chalcopyrite BeGeP2 was studied in at 0 K, r²SCAN, where its largest clamped electro-optic coefficient equals 1.20 pm/V, its best-direction ratio of clamped n³r to the dielectric constant along the field equals 3.31 pm/V and its largest n³r at constant strain equals 35.6 pm/V. Within r²SCAN, NaPtGaO4 (space group Imma) is found to have a net magnetic moment μ of 0.00 μB per atom. Within r²SCAN, Ba3Ru2O9 (space group R-3m) (wavelength: 633, thickness: 10) is found to have a CIE 1976 colour parameter b* of -5, a metric chroma (C*) of 7, a solar absorptivity of a planar surface of 73 %, a visible light transmittance of a film 10 nm thick of 58 %, a ⟨σ_abs⟩/V over the 400–700 nm band for a small sphere in H₂O of 13.1 μm² per μm³ and a ⟨σ_abs⟩/V over the 700–1350 nm band for a small sphere in H₂O of 6.7 μm² per μm³. chalcopyrite AgInS2 (space group I-42d) was studied in AMSET without the carriers' screening of phonons (r²SCAN's bands fitted to HSE06's, with spin-orbit coupling), where its fraction of hole scattering due to polar phonons in the pure crystal at 600 K equals 89 %, its thermoelectric power factor (PF) anisotropy ratio, best/worst axis, with hole doping optimized for the best axis (AMSET, T = 600 K) equals 1.1, its peak thermoelectric power factor (PF) for holes along the most favorable axis calculated with AMSET at 600 K equals 11.4 μW/(cm K²), its p-type conductivity at p = 10¹⁹ cm⁻³ and 600 K (AMSET) equals 12 S/cm and its μp from AMSET at 600 K and 10¹⁹ holes/cm³ equals 7 cm²/Vs. Within r²SCAN's bands fitted to HSE06's (with spin-orbit coupling), Al2TeSe4 (space group I4/m) is found to have a bandgap of the input band structure (HSE06 with SOC) of 2.18 eV. CsHgTl4 (space group Pmma) was studied in r²SCAN, where its E_form equals -0.11 eV atom⁻¹. lutetium nickelate perovskite (space group P2_1/c) was studied in r²SCAN+U, where its average volume per atom equals 10.3 Å^3/atom. Experiment gives LuNiO3 (P21/c) a volume of 10.31 Å³/atom (diffraction). Ta2MnB2 (space group P4/mbm) was studied in r²SCAN+rVV10, where its crystallographic density Dx equals 13.09 g/cc, its energy relative to the most stable decomposition products equals 1 meV/atom, its atomization energy per atom equals 7.27 eV atom⁻¹ and its total DOS at the Fermi energy equals 0.41 per eV per atom. Within r²SCAN+rVV10, Cd3In2S6 (space group R3) is found to have an E_form of -0.75 eV atom⁻¹. Mg2CdZn2Te5 (space group I-4m2) was studied in r²SCAN+rVV10 (remark: without LO-TO splitting), where its highest Γ-point phonon frequency equals 300 cm^-1. Within r²SCAN, Hf2TcAl (space group P4/mmm) is found to have a shear modulus of 88 GPa and an elastic modulus of 222 GPa. Within r²SCAN, Hf4NiBi2 (space group I4/mcm) is found to have a mean imaginary relative permittivity ε″ due to interband transitions in the 800–2500 nm range of 35.2, a ⟨σ_abs⟩/V over the 700–1350 nm band for a small sphere in H₂O of 4.6 μm² per μm³ and a ⟨σ_abs⟩/V over the 400–700 nm band for a small sphere in H₂O of 14.6 μm² per μm³. Na3Nb4O12 (space group P1) was studied in HSE, where its calculated band gap equals 1.86 eV. Within r²SCAN, Sc4Ge3O12 (space group P-1) is found to have an average volume per atom of 10.4 Å^3/atom. Within r²SCAN, LaRhP (space group I41md) is found to have a crystallographic density Dx of 7.35 g/cc, an energy relative to the most stable decomposition products of -20 meV/atom, an atomization energy per atom of 5.65 eV atom⁻¹ and a total DOS at the Fermi energy of 0.50 per eV per atom. Within r²SCAN, the (103) face of Pd3Pt2 (space group I4/mmm) is found to have a work function Φ of 5.17 eV. The (10-10) face of BiGaTeO6 (space group P312) was studied in r²SCAN, where its γ_surf equals 0.93 J/m2. Within r²SCAN with the gap of HSE06, with independent particles, dolomite-type barium titanium borate is found to have a thin-film extinction coefficient (k) at λ = 193 nm of 0.80 and a film RI at 193 nm of 1.67. The (102) face of ZnIn2SnN4 (space group I-42m) was studied in r²SCAN, where its γ_surf equals 1.62 J/m2. Within r²SCAN+rVV10, Cd3TeS2 (space group Fdd2) is found to have a lattice contribution to the thermal conductivity along a at 300 K (Boltzmann transport, r2SCAN functional) of 2.61 W m-1 K-1, a κph(300 K) parallel to b from the Peierls–Boltzmann equation at the r²SCAN level of 2.39 W m-1 K-1, a c-axis lattice thermal conductivity at 300 K from the Boltzmann transport equation with r2SCAN of 2.68 W m-1 K-1, a phonon mean free path at 50% cumulative lattice thermal conductivity at 300 K (BTE, r2SCAN) of 96.0 nm, a mean κ_lat at 300 K with no phonon–isotope scattering (r2SCAN phonon BTE) of 2.58 W m-1 K-1 and a four-phonon (4ph) share of scattering among the phonons responsible for heat transport at 300 K from the Peierls–Boltzmann equation in r2SCAN of 21.9 %. Lu2TiO5 (space group Ama2) (temperature: 300, mass of: Lu, mass: 27.0) was studied in Boltzmann equation in the hybrid HSE06, with Lu's mass set to 27, where its ⟨κl⟩ (300 K, BTE, HSE06, one element assigned a different mass) equals 6.37 W m-1 K-1, its largest eigenvalue of the κl tensor at 300 K (Peierls–Boltzmann equation, HSE06, mass of one species rescaled) equals 8.00 W m-1 K-1, its HSE06 Boltzmann-transport lattice thermal conductivity κl along the poorest-conducting direction at 300 K after mass substitution on one element equals 5.43 W m-1 K-1, its HSE06 BTE anisotropy factor of κ_lat (max/min over directions) at T = 300 K with the mass of one atomic species changed equals 1.47, its average isotopically pure lattice thermal conductivity at 300 K (BTE, HSE06, atomic mass of one element changed) equals 6.38 W m-1 K-1 and its average phonon linewidth-to-frequency ratio at 300 K from the HSE06 Boltzmann transport equation with the mass of one element altered equals 3.15 %. Within strained cells' stresses (r²SCAN), GaAl2N3 (space group Cmc2_1) (temperature: 600, bands: hse06, carriers: holes, doping: 19) is found to have a longitudinal elastic constant supplied to AMSET of 374 GPa. Within AMSET without the carriers' screening of phonons (r²SCAN's bands fitted to HSE06's, with spin-orbit coupling), ZnInAsTe (space group R3m) is found to have a S (AMSET, ne = 10¹⁹ cm⁻³, T = 600 K) of -100 μV/K, a polar optical phonon scattering rate of electrons in the pure crystal at 600 K of 24.1 per ps and a relative contribution of polar optical phonons to electron scattering in the pure crystal at 600 K of 94 %. Within r²SCANh, kesterite-type copper magnesium tin selenide is found to have a net magnetic moment μ of 0.00 μB per atom. Within r²SCAN, the (010) face of Ag2HgGeSeS3 (space group Pmn2_1) is found to have an ionization potential of 5.49 eV. Within r²SCAN+U, CuCd(AsO4)(OH) (space group Pnma) is found to have an E_form of -1.31 eV atom⁻¹. Within G₀W₀@r²SCAN, Ba2Ta15O32 (space group R-3) is found to have a Fermi-level band narrowing in r2SCAN-based single-shot GW of -18 %, an occupied band width W_occ (G0W0 starting from r²SCAN) of 0.09 eV and a Z(EF) from r2SCAN-based G0W0 of 0.656. Within HSEsol, ordered Mg0.5Cd0.5Te (space group P-4m2) is found to have a low-frequency dielectric constant of 8.5. magnesium orthogermanate (space group Imma) was studied in Boltzmann equation in r²SCAN, where its coherence fraction κC/(κP + κC) at 300 K from r2SCAN BTE calculations equals 3.82 %, its κL anisotropy (max/min) at 300 K from the r²SCAN phonon BTE equals 1.21, its κ_lat along the lowest-conductivity axis (T = 300 K, BTE, r²SCAN) equals 19.07 W m-1 K-1, its average relative linewidth ⟨Γ/ω⟩ at 300 K from the r2SCAN phonon Boltzmann equation equals 1.01 % and its r2SCAN direction-averaged lattice thermal conductivity κL at 300 K equals 20.5 W m-1 K-1. Within HSE, Cs2K2Cd3O5 (space group P-1) is found to have an E_form of -1.09 eV atom⁻¹. Within r²SCAN+rVV10, the (21-32) face of InSn2Te3 (space group P-3m1) is found to have a work function Φ of 4.38 eV. Within r²SCAN, with independent particles, TiCrMn (space group Amm2) is found to have a thin-film extinction coefficient (k) at λ = 365 nm of 3.64 and a film RI at 365 nm of 3.12.